Computed values

| Crystal | Space group | System | expt. | Theory | Result |
|---|---|---|---|---|---|
| tetragonal SrNiSn2Ge | I4mm | - | - | HSE | bulk modulus 70 GPa |
| tetragonal LiO2I | P42/ncm | - | - | BEEF-vdW | mean electron mass 1.03 electron masses |
| IrCo6Ti5 | Cmmm | on the lattice of IrCo6Ni5 | - | GGA-PBEsol | density of states within about 0.4 eV of the Fermi level 1.069 states/eV per atom |
| Ni3C | P6322 | - | Ni3C (R-3c): formation enthalpy = 9 kcal/mol, or 0.098 eV/atom (298 K, approximate) | r²SCAN | energy of formation 0.04 eV per atom |
| trigonal Sn3SeTe2 | P-3m1 | cell parameters taken from Pb3SeTe2 | - | r²SCAN | theoretical band gap 0.19 eV |
| tetragonal Ti2WHf3 | P4/mmm | - | - | GGA-PBEsol | energy of formation 0.13 eV per atom |
| Mn2FePt2CoAl2 | P-4m2 | - | - | GGA-PBEsol | lowest optical phonon at the zone centre (negative if imaginary) 86.11 cm⁻¹ |
| cubic W | Fd-3m | - | W (Im-3m): volume = 15.85 Å³/atom (diffraction) | DFT-LDA | volume 16.1 Å³ per atom |